Calculated properties

PBEsol gives ScTaPt2 (space group Amm2) an E_form of -0.86 eV/atom.
r2SCAN gives MgCd2S3 (space group P63mc) (+2% biaxial strain in the (10-10) plane) a directionally averaged hole effective mass (harmonic mean) of 0.505 m_e.
r2SCAN predicts that NaCl-type RbBr has a volume per atom of 41.6 Å^3/atom. Experimentally, it has a volume of 40.65 Å³/atom (diffraction).
PBE gives Ag (space group Fm-3m) a density of 10.05 g/cm^3 and a unit cell dimension a of 4.147 Å. Experimentally, it has a density of 10.5 g/cm³ (cubic close-packed) and a = 4.09 Å (fcc, 300 K, derived from recommended density).
PBEsol predicts that alpha-HGaO2 (remark: without LO-TO splitting) has an ω_max(Γ) of 2495 1/cm.
PBE predicts that a sheet of HfSe2 has a directionally averaged hole effective mass (harmonic mean) of 0.181 m_e.
r2SCAN gives TiSiC2 (space group P63mc) (remark: doubtful: it includes the strain energy of another functional's geometry) an E_form of -0.26 eV/atom.
HSE06@PBE gives LiNbO3-type ZnSnO3 (space group R3c) a theoretical minimum vertical band gap of 3.068 eV. Experiment gives it a band gap of 3.4 eV.
HSE06 gives Rb3Na2Br5 (space group I4/mmm) (+4.5% biaxial strain in the (001) plane) a theoretical band-gap energy of 4.82 eV.
r2SCAN predicts that Ca3ZnO4 (space group P-6m2) has a density of 3.379 g/cm^3, an average distance from each atom to its closest neighbor of 2.199 Å, a unit cell dimension a of 3.918 Å, a length of lattice vector c of 9.229 Å and an average distance from the Ca site to its 5 nearest neighbors of 2.300 Å.
WC predicts that CaMg2PBi (space group P3m1) (remark: without LO-TO splitting) has an ω_max(Γ) of 291 1/cm.
SevenNet-0 (machine-learned potential) predicts that Sr2Mn2ZnAs3 (space group I4mm) (remark: not the ground state) has an E_form of -0.41 eV/atom.
HSE06@PBE predicts that NaBa4Bi3O (space group I4/mcm) (+3% uniaxial strain along [001]) has a theoretical band-gap energy of 0.85 eV.
LDA predicts that 1T-HfS2 (space group P-3m1) has a volume per atom of 20.6 Å^3/atom.
optB88-vdW gives SnSiO4 (space group P-3m1) an E_form of -1.70 eV/atom.
PBE predicts that stannite CuZn2InSe4 has a volume per atom of 24.4 Å^3/atom.
r²SCAN+rVV10 predicts that CdSn3O4 (space group P4mm) (on the lattice of MgSn3O4) (remark: doubtful: the gap is so narrow that the bands may be inverted) has a directionally averaged hole effective mass (harmonic mean) of 0.717 m_e.
PBEsol gives VO2 (space group I41/amd) a magnetic moment of 0.33 μ_B/atom.
PBE predicts that wurtzite CdSe (space group P63mc) (remark: without LO-TO splitting) has an ω_max(Γ) of 174 1/cm.
PBEsol predicts that LiSi2 (space group P-3m1) has a minimum optical phonon frequency ω_min at the Γ point (imaginary modes negative) of 200.0 1/cm.
PBE predicts that SnZn3O4 (space group Cm) has a CBM effective mass of 0.62 m_e.
PBE+D3(BJ) gives InAg7O4 (space group P2/m) a theoretical minimum vertical band gap of 0.936 eV.
PBE gives Nd2Mn2In (space group P4/mbm) an E_form of 0.01 eV/atom.
PBEsol predicts that Ti2Pt2GeSi (space group P-4m2) (-0.75% biaxial strain in the (001) plane) (remark: doubtful) has a ⟨ε∞⟩ of 18.50 and a long-wavelength index of refraction (isotropic average) of 4.302.